Computed values

## PbTi2O5 (Pmmn)
WC results
calculated min. direct gap: 2.767 eV

## LaAuGa2Al4 (P4/mmm)
DFT-HSE06 results
bulk modulus K: 88 GPa

## Y2Pd9Te (P4/mmm), iron dopant on a palladium site (FePd) (site 2 of 4), on 1 of 36 sublattice sites
DFT-r2SCAN results
electronic DOS in a window of about ±0.4 eV centered on the Fermi energy: 0.473 states/eV per atom
electron spin polarization in an energy window around EF: -9.33 %
total magnetic moment per cell: 3.984 μ_B
max. atomic spin moment ms: 3.425 μ_B

## ZrHf2Se5S (Cm)
HSE06+D3(BJ) results
remark: doubtful: it includes the strain energy of another functional's geometry
mixing enthalpy with respect to P-31m ZrHf2Se6 and P-31m ZrHf2S6: 1.643 meV/atom

## HgZnSSe (Pm), neutral missing sulfur atom (VS) (next to 3 Hg and 1 Zn), supercell size: 32 atoms, reference: pure elements
N12 results
remark: doubtful: it includes the strain energy of another functional's geometry
E_form: 1.3 eV

## (100) YbNi2Ge2 surface (I4/mmm), 4.0 Å slab
DFT-r2SCAN results
surface energy γ: 1.4 J m-2

## ordered In0.4Al0.6N (C2), neutral missing nitrogen atom (VN) (next to 2 Al and 2 In), supercell size: 30 atoms, reference: pure elements
vdW-DF2 results
remark: doubtful: it includes the strain energy of another functional's geometry
E_form: 3.2 eV

## ScCoGe (P-62m)
HSE12s results
calculated bandgap: 0.0 eV

## LiAl3In2S4Se4 (P-4)
SCAN+rVV10 results
conduction-band effective mass: 0.25 m0

## Zr3PtN (Cmcm), neutral missing zirconium atom (VZr) (14-fold site), 30 atoms per supercell
DFT-r2SCAN results
electronic DOS in a window of about ±0.4 eV centered on the Fermi energy: 0.618 states/eV per atom

## InGaSe3 (Cc)
r2SCAN+D3(BJ)-ATM results
hole effective mass mh* harmonically averaged over directions: 0.375 m0

## CsNa2Bi (Fm-3m), (110) surface, 11.5 Å film
DFT-PBEsol results
electron affinity (EA): 2.3 eV

## Hf4ZrSe8Te2, neutral zirconium on the hafnium site (ZrHf) (site 2 of 4) in a sheet, supercell size: 30 atoms, reference: pure elements
DFT (LDA) results
remark: doubtful: it includes the strain energy of another functional's geometry
E_form: 0.0 eV

## Mg3LaRh8 (Cm), neutral Mg-on-Rh antisite (site 4 of 4), 36-atom cell
DFT-r2SCAN results
electronic DOS in a window of about ±0.4 eV centered on the Fermi energy: 0.763 states/eV per atom

## Ge5Si7 (P2), neutral missing germanium atom (VGe) (site 2 of 3), Ge-rich case, periodic cell with 48 atoms
DFT-PBEsol results
remark: doubtful
E_form: 3.1 eV

## Ca3MgO4 (P4/mmm)
r2SCANh results
calculated maximum gap around the Fermi energy: 5.256 eV
calculated energy gap between occupied and unoccupied states: 5.256 eV

## Ba3In3Ga2 (P6_3/mmc), neutral nitrogen interstitial (N_i), 32 atoms per supercell
DFT-r2SCAN results
largest host-atom relaxation distance: 0.606 Å

## CdSnO3 (Pnma)
evGW0@r2SCAN results
calculated maximum gap around the Fermi energy: 2.582 eV
calculated energy gap between occupied and unoccupied states: 2.582 eV
observed: optical gap 3.0 eV (at an unstated temperature)

## SbVS4 (P2/m), two-dimensional (2D) nanosheet, 2-layer-thick film
r2SCAN+D3(BJ) results
energy of cleavage: 0.3 J m-2

## Sc2CoSiGe (C2/m)
DFT-PBEsol results
electronic DOS in a window of about ±0.4 eV centered on the Fermi energy: 0.652 states/eV per atom
G_VRH: 79.96 GPa
Young's modulus E in the Hill approximation: 197.5 GPa
maximum phonon frequency at Γ (simulation cell): 418.0 cm⁻¹
Poisson's ratio (Voigt–Reuss–Hill average): 0.235
polycrystalline P-wave velocity: 6.673 km/s

## Cs2KI3 (P-3m1), (11-20) surface, 5.2 Å film
EV93 results
electron affinity (EA): 1.7 eV

## Ta3V2C5, (100)-oriented film, thickness ≈ 9 Å, indexed as {211} in the underlying cubic cell
DFT (LDA) results
electronic DOS in a window of about ±0.2 eV centered on the Fermi energy: 0.397 states/eV per atom

## CuZn2AlTe4 (I-42m), Sn substituting for Al, 1 in 5
DFT-PBEsol results
remark: doubtful: the k-mesh, or the interpolation on it, may be too coarse
total magnetic moment per cell: 0.247 μ_B
max. atomic spin moment ms: 0.034 μ_B

## Hf2CSe (R3m)
DFT-r2SCAN results
cell parameter a: 3.415 Å
c-axis lattice parameter: 18.80 Å